We ran MACE-MPA-0 (machine-learned potential) on indium nitride (-3.6% biaxial (11-20) strain at constant perpendicular cell length) (remark: without LO-TO splitting) and found that its maximum zone-center phonon frequency (no LO-TO splitting) is 596 cm-1. Experiment gives InN (F-43m) a highest zone-centre phonon of 457 cm⁻¹ (film, Raman scattering).
When YTaBr7Cl (space group P1) (biaxially strained by -1.2% in the (100) plane) is calculated with HSE06 hybrid DFT, the computed band gap is 2.47 eV.
When Zr3GeO8 (space group Immm) (uniaxial strain ε = -2% along [010]) is calculated with DFT (PBE), the computed lowest direct bandgap is 2.106 eV.
When an ultrathin sheet of molybdenum disulfide (isotropic in-plane strain of -2.4%) is calculated with HSE06@PBE, the computed band gap is 2.32 eV.